Computed values

hcp hafnium
functional: DFT (PBE)
electronic DOS in a window of about ±0.2 eV centered on the Fermi energy: 0.787 states/eV per atom
average vF: 3.713 10⁵ m/s

brucite MgH2O2 (P-3m1, trigonal), at 3 GPa
functional: PBE+D3(BJ)
cell volume per atom: 7.6 Å3/atom
measured: MgH2O2 (P-3m1) at ambient pressure: volume 8.20 Å³/atom (diffraction)

CaSnN2 (R-3m)
functional: AM05
cell volume per atom: 19.0 Å3/atom

ruthenium osmium silicide Ru3OsSi4 (Im-3m, cubic)
functional: DFT (LDA)
electronic DOS in a window of about ±0.4 eV centered on the Fermi energy: 0.152 states/eV per atom
mixing energy relative to OsSi and RuSi in the Pm-3m structure: 1.947 meV atom⁻¹

Sr2AsBr (R-3m)
functional: DFT (PBEsol)
hole effective mass mh* harmonically averaged over directions: 0.536 m₀
isotropic shear modulus μ (Hill approximation): 18.68 GPa
Young's modulus (Voigt–Reuss–Hill average): 46.51 GPa
second-order elastic constant C11: 62.26 GPa
second-order elastic constant C12: 18.74 GPa

intermetallic TaAgCuAl (P4mm, tetragonal)
functional: SevenNet-0 (machine-learned potential)
remark: doubtful: it relaxed to a cell whose proportions differ from the given one's by over 8%; without LO-TO splitting
highest-frequency Γ mode without LO–TO splitting: 358 cm⁻¹

antifluorite lithium selenide
functional: DFT (PBEsol)
Voigt-Reuss-Hill Poisson ratio ν_VRH: 0.197
aggregate compressional wave velocity VP: 4.926 km s⁻¹
vt (polycrystal): 3.027 km s⁻¹
Debye temperature from elastic constants: 382.9 K

CsO (Immm), +2.4% biaxial strain in the (001) plane
functional: DFT (r2SCAN)
elastic strain energy: 4.073 meV atom⁻¹
average in-plane stress (tensile positive): 1.140 GPa